First-principles data

1. rhombohedral Al4C3 [R-3m, no. 166], (11-20) surface, 6.7 Å thin film: PBE+D3(BJ) electron affinity 3.31 eV
2. SnMoSe2S2 [Pm, no. 6]: revPBE density of states within about 0.4 eV of the Fermi level 0.308 states/eV per atom
3. InSe [R3m, no. 160], 2D form, layer number N = 1: DFT (LDA) electron affinity 4.52 eV; vs experiment: InSe (layered, R3m): electron affinity = 4.45 eV (few layers)
4. Ta3Al3C5 [Cm, no. 8]: RPBE density of states within about 0.4 eV of the Fermi level 0.287 states/eV per atom